{"formula": "copper gallium aluminum telluride Cu2GaAlTe4", "sg": "I-4", "xc": "PBE+D3(BJ)", "electron effective mass [m_0]": 0.05}
{"formula": "FeSb2 (iron diantimonide)", "sg": "Pnnm", "expt.": "volume = 20.32 Å³/atom (diffraction)", "xc": "PET-OMat-S (machine-learned potential)", "cell volume per atom [Å3/atom]": 20.4}
{"formula": "Fe5Co4Ni", "sg": "Cmmm", "xc": "EAM (force field)", "cell volume per atom [Å3/atom]": 11.4}
{"formula": "gallium aluminum arsenide GaAl7As8", "sg": "P-4m2", "case": "biaxial ε∥ = +3%, (001) plane", "xc": "r2SCAN meta-GGA", "calculated smallest direct gap [eV]": 1.479}
{"formula": "tantalum lead selenide TaPbSe2", "sg": "P-6m2", "case": "ε_[11-20] = -1%, uniaxial", "xc": "DFT (PBE)", "density of states within about 0.2 eV of the Fermi energy [states/eV per atom]": 0.398, "average Fermi velocity [10⁵ m/s]": 5.080, "uniaxial stress (tension positive) [GPa]": -1.145}
{"formula": "CHfN3Ti3", "sg": "R3m", "case": "biaxial ε∥ = +1.5%, (0001) plane", "xc": "PET-OMAD-S (machine-learned potential)", "elastic strain energy [meV atom⁻¹]": 6.072, "mean in-plane normal stress in the tension-positive convention [GPa]": 6.547}
{"formula": "B2C2Gd", "sg": "P4/mbm", "xc": "DFT (PBE)", "density [g/cm^3]": 6.387, "mean nearest-neighbour (NN) spacing [Å]": 1.765, "cell length a [Å]": 5.361, "c [Å]": 3.671, "mean distance between the gadolinium site and the 16 closest atoms [Å]": 2.748}
{"formula": "dhcp aluminium", "sg": "P63/mmc", "case": "P63/mmc starting geometry", "expt.": "Al (Fm-3m): volume = 16.41 Å³/atom (diffraction)", "xc": "EAM (force field)", "cell volume per atom [Å3/atom]": 16.7}